Simulation summary

Q: What does N12 give for tetragonal As2GeMg (space group No. 122)?
A: The atomic volume is 24.2 A^3/atom.

Q: What does HSE06 give for rock-salt TaC (space group Fm-3m) (-3.6% biaxial strain in the (111) plane)?
A: The atomic volume is 10.5 A^3/atom.
As measured, unstrained TaC (Fm-3m) has a volume of 11.04 Å³/atom (diffraction).

Q: What does MACE-MPA-0 (machine-learned potential) give for Lu3IrO6 (space group R-3)?
A: The atomic volume is 13.2 A^3/atom.

Q: What does MACE-MPA-0 (machine-learned potential) give for tetragonal FeSc4Zn (space group No. 123)?
A: The atomic volume is 19.9 A^3/atom.